First-principles data

## Ag1 Mg1 Pd1 Y1 (F4̄3m, cubic)
r²SCAN results
volume: 20.0 A^3/atom

## Au3 Ca1 Y2 (P4/mmm, tetragonal)
MS-B86bl results
volume: 23.6 A^3/atom

## GaAl3As2PSb (Pm), -0.5% biaxial strain in the (001) plane
GFN1-xTB (tight binding) results
volume: 22.8 A^3/atom

## K3RbI4 (Cmmm)
GGA-PBEsol results
volume: 44.4 A^3/atom

## Bi2 I1 La1 O4 (P4/mmm, tetragonal)
MACE-MPA-0 (machine-learned potential) results
volume: 19.9 A^3/atom
measured: volume 19.32 Å³/atom (diffraction)

## F1 Na3 Te1 (Pm3̄m, cubic), at 4 GPa
GGA-PBEsol results
volume: 18.4 A^3/atom

## Ag1 Ga2 P1 Se2 (I4̄m2, tetragonal)
PET-MAD-S 1.6 (machine-learned potential) results
volume: 23.2 A^3/atom

## Hf2 Pt9 Ti1 (P3̄m1, trigonal)
HSE results
volume: 15.7 A^3/atom

## InN (F-43m)
r²SCAN results
volume: 15.7 A^3/atom
measured: InN (P63mc): volume 15.39 Å³/atom (diffraction)

## Bi2 Na1 O6 Sc1 (R3, rhombohedral)
r²SCAN results
volume: 14.0 A^3/atom

## Cl1 I1 N1 (P1̄, triclinic)
HSE06+D3(BJ) results
volume: 31.0 A^3/atom

## Pb6S5Se (P-3m1)
r2SCAN+SOC results
volume: 26.9 A^3/atom

## HfTi2Hg3 (P4/mmm)
GGA-PBEsol results
volume: 18.8 A^3/atom

## Al2 S1 Se2 (Cm, monoclinic)
PET-MAD-S 1.6+D3(BJ) (machine-learned potential) results
volume: 21.6 A^3/atom

## Mo1 Re1 S6 Ti1 (Cm, monoclinic), at 1.5 GPa
BEEF-vdW results
volume: 18.2 A^3/atom

## Br6 In2 K1 Y1 (R3, rhombohedral)
r2SCAN+rVV10 results
volume: 35.8 A^3/atom